Calculated properties

SbNbO4 (Cmmm) by mBJ => calculated band gap 0.58 eV; vs experiment: SbNbO4 (Pna21): band gap 3.1 eV (powder, diffuse reflectance)
In₂NbSbO₈ (Cm) by r2SCAN+D3(BJ) => calculated band gap 2.57 eV